WC run on Pt7Ag2 [P-31m], (0001) surface, 6.9 Å film (remark: doubtful) finished: near-Fermi-level density of states (DOS, window half-width ≈ 0.2 eV) = 1.420 states/eV per atom
HSE06 hybrid DFT run on HMnCl3, Cu atom occupying a Mn lattice site (CuMn) in a sheet, 1 in 6 (remark: not the ground state; doubtful) finished: calculated largest gap near EF = 2.671 eV, calculated energy gap between occupied and unoccupied states = 1.950 eV, total magnetization of the cell = 24 μB, maximum spin magnetic moment on a single atom = 4.580 μB
HSE06 hybrid DFT run on AgRbCsP [Ama2] finished: Hill shear modulus = 7.23 GPa, Hill-averaged Young's modulus = 19.24 GPa, Poisson's ratio from the Hill-averaged bulk and shear moduli = 0.331, polycrystalline P-wave velocity = 2.558 km s⁻¹, vt (polycrystal) = 1.285 km s⁻¹, Debye temperature (elastic) = 132.6 K
DFT (PBEsol) run on ZrSrBa5O8 [Immm] finished: reciprocal of the direction-averaged inverse hole effective mass = 0.930 mₑ, Hill shear modulus = 43.94 GPa, Hill-averaged Young's modulus = 112.1 GPa, Sr6ZrO8–Ba6ZrO8 mixing energy (Fm-3m endmembers as reference) = 10.04 meV/atom, Poisson's ratio from the Hill-averaged bulk and shear moduli = 0.275, polycrystalline P-wave velocity = 5.043 km s⁻¹
HSE06 hybrid DFT run on Pd2HfP2 [P-3m1], (11-20) surface, 3.9 Å film finished: calculated band-gap energy = 0.00 eV
PET-OMat-S (machine-learned potential) run on In3B2PAs4 [Imm2] finished: K0 = 70 GPa
r2SCAN meta-GGA run on FeSi-type RuSi [P213], Mn atom occupying a Si lattice site (MnSi), 1 in 16 finished: substitution energy E_sub = 1.43 eV
RS-DDH run on NbLaO4 [P21] finished: calculated largest gap near EF = 4.899 eV, calculated energy gap between occupied and unoccupied states = 4.899 eV; vs expt.: NbLaO4 (monoclinic fergusonite, C2/c): band gap 4.35 eV (powder, UV-vis diffuse reflectance)